Cs2MnI4 in P21/m; r²SCAN+U+rVV10; K$_0$ 10 GPa
VSiF7 in P21/m; r²SCAN+U+rVV10; average volume per atom 12.0 Å^3/atom
LiTlBr$_4$ (10$\bar{1}$) in P2$_1$/c; r²SCAN+rVV10; γ$_{surf}$ 0.22 J/m^2
layered α-LiAlO$_2$; r²SCAN; average volume per atom 8.0 Å^3/atom [lab value: LiAlO2 (P41212): volume = 10.52 Å³/atom (diffraction)]
Ba$_2$MgIrO$_6$ in Fm$\bar{3}$m; r²SCAN; crystallographic density D$_x$ 7.39 g/cm^3; decomposition energy ΔE$_d$ (compound minus competing phases) -65 meV per atom; E$_{coh}$ per atom 5.31 eV/atom
CoPd (061) in Cmcm; r²SCAN; work function φ 4.62 eV
Sr2CaY2Fe2Nb2As2N6S in I4/mmm, double counting: fixed, bands: r2scan, kelvin: 600; r²SCAN+DMFT at 600 K with a fixed double counting; magnetic-ion contribution to the states at the poorer edge of the DMFT gap (0 if there is no gap or a wide band sets it) 0.00 %
LaVS$_4$ in P2$_1$/c; r²SCAN+rVV10; crystallographic density D$_x$ 4.38 g/cm^3; decomposition energy ΔE$_d$ (compound minus competing phases) 89 meV per atom; E$_{coh}$ per atom 5.11 eV/atom
Zn$_2$HfO$_4$ in Fd$\bar{3}$m; r²SCAN; calculated minimum vertical gap between the valence and conduction bands 3.29 eV
Sc$_2$(SeO$_3$)$_3$ in P6$_3$/m; HSE06; calculated bandgap energy 5.78 eV
Cr$_8$B in Pmmn; r²SCAN; total magnetic moment per atom 0.00 Bohr magnetons per atom
Na$_3$TbHfO$_5$ in P2$_1$/c; r²SCAN (remark: 4f levels left out); calculated bandgap energy 5.04 eV